Ti3Cu [Pm-3n] by PBE -> average volume per atom 16 Å^3/atom; vs observed: Ti3Cu (P4/mmm): volume 15.53 Å³/atom (diffraction)
HoPtSn [P-62m] by PBE -> average volume per atom 22 Å^3/atom; vs observed: volume 21.00 Å³/atom (diffraction)
Ac2AuTl [Fm-3m], non-spin-polarized by r2SCAN -> formation enthalpy -0.6 eV/atom
cadmium hafnate (CdHfO3) [I4/mcm] by r²SCANh -> calculated lowest direct bandgap 2.49 eV, density 8.88 g/cm3, decomposition energy (negative if stable) 130 meV atom⁻¹
Sc3VH11 [P4/mmm], double counting: fixed, kelvin: 600 by PBEsol+DMFT at 600 K with a fixed double counting -> minimum of the magnetic-ion character at the VBM and at the CBM (DMFT, 0 if gapless or if the gap is set by a wide band) 0.0 %
Na2YScO4 [I-4m2] by HSE06 -> calculated lowest direct bandgap 5.56 eV
GdRuB2 [Pnma] by r2SCAN -> total magnetic moment per atom 1.7 Bohr magnetons per atom
FeCoRh2 [Fm-3m] by r2SCAN -> density 10.09 g/cm3, decomposition energy (negative if stable) 23 meV atom⁻¹, cohesive energy per atom 5.17 eV/atom, DOS(EF) 0.70 per eV per atom
LiBe(CO3)F [R3] by r2SCAN -> density 1.89 g/cm3, decomposition energy (negative if stable) 16 meV atom⁻¹, cohesive energy per atom 5.56 eV/atom
BaFe2OS2 [Pmmn] by PBE -> total magnetic moment per atom 0.0 Bohr magnetons per atom
AgBS2 [I-42d] by PBEsol -> average linear CTE at room temperature from full quasi-harmonic PBEsol calculations 7.3 ppm/K, magnitude ratio of negative to positive mode contributions to the CTE at room temperature (PBEsol) 5 %
Sr3NbN3 [Cmcm] by r2SCAN -> total magnetic moment per atom 0.0 Bohr magnetons per atom
Cs2AgI3 [Pnma] by HSEsol -> formation enthalpy -1.3 eV/atom
K3AlZrBr10 [R3m] by r2SCAN -> formation enthalpy -1.7 eV/atom
(POCl3)(Cl2) [Pc] by r²SCAN+D4 -> formation enthalpy -0.9 eV/atom
NpIrPtGaSi [P4/nmm] by r2SCAN -> largest atom-resolved magnetic moment 3.69 μB, spontaneous magnetization 0.00 T, absolute DOS spin polarization at EF 0.0 %, magnetic energy difference ΔE = E_other − EFM (lowest-energy other order) -5 meV per magnetic atom
Hg4Bi5 [R-3m] by r2SCAN -> average volume per atom 29 Å^3/atom
Ba2Rh9In7 [P6/mmm] by r2SCAN -> total magnetic moment per atom 0.0 Bohr magnetons per atom
YScSe3 [Pnma] by r²SCAN+rVV10 -> density 5.30 g/cm3, decomposition energy (negative if stable) 52 meV atom⁻¹, cohesive energy per atom 5.37 eV/atom
magnesium perchlorate (Mg(ClO4)2) [I-4m2], compare: mixture by LDA -> LDA equilibrium volume 11.02 Å^3/atom, E_form calculated within the LDA -0.767 eV/atom; vs observed: Mg(ClO4)2 (P21/c): formation enthalpy -588.3 kJ/mol, or -0.5543 eV/atom (298 K); Mg(ClO4)2 (P21/c): volume 12.82 Å³/atom (296 K, diffraction)
TiNbFe3Al [P63mc] by r2SCAN -> density 6.80 g/cm3, decomposition energy (negative if stable) 12 meV atom⁻¹, cohesive energy per atom 5.03 eV/atom, DOS(EF) 0.42 per eV per atom
VMnFeSi [F-43m] by PBE -> density 7.08 g/cm3, cohesive energy per atom 5.23 eV/atom, DOS(EF) 0.19 per eV per atom
SeBr4 [I-43m] by r²SCAN+rVV10 -> total magnetic moment per atom 0.0 Bohr magnetons per atom
RbMn4P3 [P4/mmm] by r²SCAN+rVV10 -> formation enthalpy -0.6 eV/atom
Sc2GaAl [Cmcm] by PBEsol, harmonic -> softest optical mode frequency at q = 0 in GGA-PBEsol (negative if unstable) 108 1/cm, ω_max(Γ) (PBEsol, no NAC) 407 1/cm, minimum phonon wavenumber over wave vectors that double the unit cell (DFT-PBEsol, negative when imaginary) 60 1/cm, PBEsol frequency of the most unstable phonon mode (negative, or 0 if no mode is unstable) 0 1/cm, upper edge of the PBEsol phonon spectrum 407 1/cm, centroid of the PBEsol phonon density of states 185 1/cm
Ca2BeCrN4 [I-4] by r²SCAN+rVV10 -> bulk modulus B0 127 GPa
La2MnFeO6 [R-3] by r²SCAN+U -> density 6.74 g/cm3, decomposition energy (negative if stable) 41 meV atom⁻¹
FeCrO2(OH)2 [Pm] by r²SCAN+U -> largest atom-resolved magnetic moment 3.94 μB, spontaneous magnetization 0.36 T, magnetic energy difference ΔE = E_other − EFM (lowest-energy other order) -88 meV per magnetic atom
LiScS2 [R-3m] by HSE06 -> total magnetic moment per atom 0.0 Bohr magnetons per atom
LiUCu2P2 [P-3m1] by PBE -> total magnetic moment per atom 0.5 Bohr magnetons per atom
CoMnN2 [I-42d] by r2SCAN -> density 5.74 g/cm3, decomposition energy (negative if stable) 52 meV atom⁻¹, cohesive energy per atom 4.63 eV/atom, DOS(EF) 0.27 per eV per atom
LiVF3 [Fddd] by r²SCAN+rVV10 -> average volume per atom 11 Å^3/atom